r2SCAN meta-GGA gives Ge2ZrTiO6 [P4mm] a cell volume per atom of 13.1 A^3/atom. DFT (PBE) gives monoclinic PbGe₃Se₄ [Cm, No. 8] (+2% biaxial strain in the (010) plane) a cell volume per atom of 26.4 A^3/atom. PBE+D4 predicts that Sr2AlSbO6 [Fm-3m] has a cell volume per atom of 12.2 A^3/atom. MACE-MPA-0+D3(BJ) (machine-learned potential) predicts that tetragonal ZrGeO₄ (zirconium germanate) [I4̄m2, No. 119] (+3% biaxial strain in the (110) plane) has a cell volume per atom of 13.1 A^3/atom. In experiments on unstrained ZrGeO4 (I41/a), the volume is 10.41 Å³/atom (diffraction).